DFT results

L12 Ni3Ti by PBEsol → volume 11.3 Å³ per atom [experimental value: Ni3Ti (P63/mmc): volume = 11.67 Å³/atom (diffraction)]
Ti2ZrS2Se4 in C2/m, no. 12 by rVV10 → volume 22.8 Å³ per atom
CoV2C in R3m, no. 160 by r2SCAN → volume 10.9 Å³ per atom
HgTa3 in Pm-3n, no. 223 by rMS-RPBEl → volume 18.2 Å³ per atom